Calculated properties

1. A-type La2O3, neutral La(i) center, 30 atoms/cell: PBEsol (remark: doubtful: the moment doesn't fit the electron count, so bands are partly filled on this k-mesh) computed largest energy gap near the Fermi level 3.001 eV, computed energy gap between occupied and unoccupied states 0.000 eV; vs observed: undoped La2O3 (P-3m1): band gap 5.34 eV (optical spectra)
2. TiSiO4 (Cmmm), F substituting for O (next to 2 Si and 1 Ti), 25% F: PBE computed largest energy gap near the Fermi level 2.195 eV, computed energy gap between occupied and unoccupied states 0.000 eV
3. rock-salt NaBr, neutral V(Br) center, 32 atoms/cell: PBE+D3 computed largest energy gap near the Fermi level 3.533 eV, computed energy gap between occupied and unoccupied states 0.000 eV; vs observed: undoped NaBr (Fm-3m): optical gap 6.7 eV (lowest absorption peak)
4. AlInCu2O4 (No. 12), neutral V(In) center, biaxially strained by -0.5% in the (001) plane (ordered-cell indices), supercell of 32 atoms: PBEsol computed largest energy gap near the Fermi level 1.308 eV, computed energy gap between occupied and unoccupied states 0.000 eV
5. AlMg2N2I (No. 119): r2SCAN computed largest energy gap near the Fermi level 2.490 eV, computed energy gap between occupied and unoccupied states 2.490 eV
6. GaInSSe (No. 187): r2SCAN+D3(BJ) computed largest energy gap near the Fermi level 1.215 eV, computed energy gap between occupied and unoccupied states 1.215 eV
7. TiSiC2 (No. 160), N(C) center (next to 1 Si and 3 Ti), 1 in every 14 substituted: MS2 (remark: doubtful: the moment doesn't fit the electron count, so bands are partly filled on this k-mesh) computed largest energy gap near the Fermi level 1.432 eV, computed energy gap between occupied and unoccupied states 0.000 eV
8. SnRb2F6 (No. 147): HSE06@PBE computed largest energy gap near the Fermi level 7.594 eV, computed energy gap between occupied and unoccupied states 7.594 eV